Simulation summary

Cu2Sn2As3Sb (C2)
functional: PET-OMat-S (machine-learned potential)
atomic volume: 26 Å3/atom

Sn₃Se₄S₂ (Cm, no. 8)
functional: MACE-MPA-0+D3(BJ) (machine-learned potential)
atomic volume: 25 Å3/atom

MgCoCuO3 (Pmn21)
functional: PET-OMat-S (machine-learned potential)
atomic volume: 10 Å3/atom

Ni₃PtFe₃Co (Cm, no. 8)
functional: DFT (r2SCAN)
atomic volume: 12 Å3/atom

orthorhombic perovskite ScNdO₃
functional: DFT-PBEsol
atomic volume: 13 Å3/atom
experiment: volume = 12.91 Å³/atom (diffraction)

Bi₃PtBa (Pmn2₁, no. 31)
functional: DFT-PBEsol
atomic volume: 30 Å3/atom

Ru₃HfC (R-3m, no. 166)
functional: DFT-PBEsol
atomic volume: 13 Å3/atom

NbPdTe2 (P21/c)
functional: rVV10
atomic volume: 25 Å3/atom